Computed values

Task: estimate the PET-OMat-S (machine-learned potential) result for the (100) face of PtSrGe₃ [I4mm, no. 107] (film 9.0 angstroms in thickness).
Answer: surface energy 0.66 J/m²

Task: estimate the HSE06 result for ordered Hf₀.₅Zr₀.₂₅Ti₀.₂₅O₂ [P4̄2m, no. 111].
Answer: computed widest gap near the Fermi level 5.032 eV and computed gap between filled and empty levels 5.032 eV

Q: What does PET-OMat-S+D3(BJ) (machine-learned potential) give for a 2D form of ε-InSe [P6̄m2, no. 187] (thickness of 3 layers)?
A: The cleavage energy is 0.32 J/m².

Q: What does PBE+D3(BJ) give for a 2D form of CdI₂O₆ [P2₁2₁2₁, no. 19] (thickness of 2 layers)?
A: The computed smallest direct gap is 3.290 eV.

Q: What does PBE+D3(BJ) give for a 2D form of ordered MoS₁.₅Se₀.₅ [C2/m, no. 12] (thickness of 2 layers)?
A: The cleavage energy is 0.54 J/m².

Task: estimate the PBEsol result for OsSe₂ [Pnnm, no. 58].
Answer: formation energy -0.23 eV per atom
Experiment gives OsSe2 (Pa-3) a formation enthalpy of -28.7 kcal/mol (298 K).

Task: estimate the LDA result for a phosphorus-for-carbon substitution (site 1 of 2) in ordered Si₂.₅Ge₁.₅C [Cm, no. 8] (1 of 6 replaced).
Answer: substitution energy -1.80 eV

Task: estimate the PBEsol result for Al₂YLaO₆ [R32, no. 155] (remark: doubtful: it includes the strain energy of another functional's geometry).
Answer: formation energy -3.37 eV per atom

Task: estimate the r²SCAN result for the (010) face of GaIn₂YN₄ [Cm, no. 8] (film 7.1 angstroms in thickness).
Answer: electron affinity 3.39 eV

Task: estimate the PBE0@PBE result for rock-salt RbBr.
Answer: computed band gap 6.17 eV
When it is measured, the band gap is 7.2 eV.

Q: What does PBEsol give for the (112̄0) face of WC-type NbN (film 11.7 angstroms in thickness)?
A: The work function is 3.76 eV.
Measurements on NbN (phase not stated) find a work function of 3.92 eV.

Task: estimate the r²SCAN result for a neutral In-on-Al antisite (site 1 of 2) in Al2InGaO6 [R3] (40-atom cell, from the pure elements) (remark: doubtful).
Answer: formation energy 4.80 eV